DFT results

formula; symmetry; system; theory; remark; result; lab value
CaO3; -; (010) film, about 9 Å thick; HSE06 hybrid DFT; -; VBM depth below vacuum 6.20 eV; -
SrCu2Al3; Cmcm; neutral B interstitial, 24-atom cell; r2SCAN meta-GGA; -; DOS within ~0.4 eV of E_F 0.304 states/eV per atom; -
(1 0 0) LiAg3Cl4 surface; I-42m, #121; 11.6-Å-thick slab; HSE06 hybrid DFT; -; "average nearest-neighbor distance 2.396 Å; geometric slab thickness excluding atomic radii 11.91 Å; min. internuclear distance 2.259 Å"; -
In3Ga5Sb8; Pmm2, #25; -; HSE06 hybrid DFT; -; "calculated largest eigenvalue gap in the neighborhood of the Fermi level 0.336 eV; calculated gap between the highest occupied and lowest unoccupied levels 0.336 eV"; -
Cu4SiGeTe6; Cm, #8; -; PET-MAD-S 1.6 (machine-learned potential); -; cell volume per atom 26.5 Å³/atom; -
chalcopyrite copper gallium sulfide; -; P on the Ga site, site fraction 1/8; HSE06 hybrid DFT; -; "calculated largest eigenvalue gap in the neighborhood of the Fermi level 1.786 eV; calculated gap between the highest occupied and lowest unoccupied levels 1.786 eV"; undoped CuGaS2 (I-42d): band gap = 2.5 eV (10 K, free-exciton photoluminescence)
(10-10) PdNi5 surface; P-3m1, #164; 6.6-Å-thick slab; MEAM (force field); -; surface energy γ 1.78 J m-2; -
Cu2HgSnTe4; I-42m; Si substituting for Cu, 1 in 8; optPBE-vdW; doubtful: it includes the strain energy of another functional's geometry; substitutional energy 1.77 eV; -
Ba2ZnO2Cl2; C2/m, #12; Cd on the Zn site, site fraction 1/6; GW (G₀W₀@r2SCAN); -; "calculated largest eigenvalue gap in the neighborhood of the Fermi level 5.709 eV; calculated gap between the highest occupied and lowest unoccupied levels 5.709 eV"; -
SrPdAgAs2; P4/nmm; (100) surface, 4.4 Å film; MS-B86bl; -; DOS within ~0.2 eV of E_F 0.433 states/eV per atom; -
AuIn; Cmcm; (001) surface, 8.5 Å film; GGA-PBEsol; -; DOS within ~0.2 eV of E_F 0.449 states/eV per atom; -
W2Mo2Se5Te3; Pm, #6; -; DD-RSH-CAM; -; "calculated largest eigenvalue gap in the neighborhood of the Fermi level 1.282 eV; calculated gap between the highest occupied and lowest unoccupied levels 1.282 eV"; -
CaCoS2O8; C2/m; neutral O vacancy (site 1 of 3), 36-atom cell; GGA-PBEsol; -; "total spin moment per cell 9 Bohr magnetons; maximum site-projected spin moment 2.555 Bohr magnetons"; -
LaAgMo2O8 (silver lanthanum molybdate); I-4, #82; -; r2SCAN+rVV10; -; "calculated largest eigenvalue gap in the neighborhood of the Fermi level 2.727 eV; calculated gap between the highest occupied and lowest unoccupied levels 2.727 eV"; -
ScTaFe4; F-43m; Hf substituting for Ta, 1 in 4; HSE06 hybrid DFT; -; "DOS within ~0.4 eV of E_F 0.301 states/eV per atom; spin polarization around the Fermi energy 42.42 %; maximum site-projected spin moment 2.912 Bohr magnetons"; -
SrMg4Ag2; P42/mnm, #136; -; vdW-DF-C09; doubtful: it includes the strain energy of another functional's geometry; formation energy per atom -0.22 eV per atom; -
MgNi2SbO6; R3; Cd substituting for Ni (site 2 of 2), 1 in 8; GGA-PBEsol; -; substitutional energy -0.15 eV; -
AgCuGa2Te2Se2; C2, #5; -; GGA-PBEsol; -; θ_D from elastic constants 221.1 K; -
SrTcO3; C2/m, #12; -; DFT-LDA; doubtful: it includes the strain energy of another functional's geometry; formation energy per atom -2.48 eV per atom; -
In3Ga3PSb5; Cm, #8; -; r2SCAN meta-GGA; -; "unit-cell parameter a 14.58 Å; unit cell dimension b 4.408 Å; unit-cell parameter c 12.48 Å"; -
Hf3Zr5N8; R-3m, #166; Bi on the Zr site (site 3 of 3), site fraction 1/10; HSEsol; -; DOS within ~0.4 eV of E_F 0.272 states/eV per atom; -
PtNi3; I4/mmm; (100) surface, 7.2 Å film; GGA-PBEsol; -; "DOS within ~0.2 eV of E_F 1.685 states/eV per atom; spin polarization around the Fermi energy -69.73 %; maximum site-projected spin moment 0.768 Bohr magnetons"; -
SrLaAgTe3; P21/m, #11; -; HSE06 hybrid DFT; -; calculated band gap 1.49 eV; -
W2S2TeSe; Imm2, #44; -; rev-vdW-DF2; -; cell volume per atom 20.5 Å³/atom; -
Hf8CN5; P1, #1; -; HSE06 hybrid DFT; doubtful: the cells may differ in a second way, such as a distortion that only some of them made, so their differences needn't come from the stated change; DOS within ~0.4 eV of E_F 0.362 states/eV per atom; -
Nb6WRh; Pm-3, #200; -; HISS; -; DOS within ~0.4 eV of E_F 0.684 states/eV per atom; -
SrLa2InN; P4/mmm, #123; -; GGA-PBEsol; -; DOS within ~0.4 eV of E_F 0.627 states/eV per atom; -
TiCo2Ni3Al4; P4mm, #99; -; BLYP; -; formation energy per atom -0.55 eV per atom; -
(11-20) FePt2Ni2 surface; R3m, #160; 9.3-Å-thick slab; r2SCAN+rVV10; -; total magnetic moment per atom 1.10 Bohr magnetons per atom; -
Lu2Zr2O7 pyrochlore; -; -; optB88-vdW; -; conduction-band effective mass 0.57 m0; -
BiSbSTeSe; Cm, #8; -; rev-vdW-DF2; -; formation energy per atom -0.28 eV per atom; -
MgZnGa2Al2O8; Imm2, #44; -; HSE06 hybrid DFT; doubtful: it includes the strain energy of another functional's geometry; formation energy referenced to the Imma phases of ZnGaAlO4 and MgGaAlO4 -1.271 meV per atom; -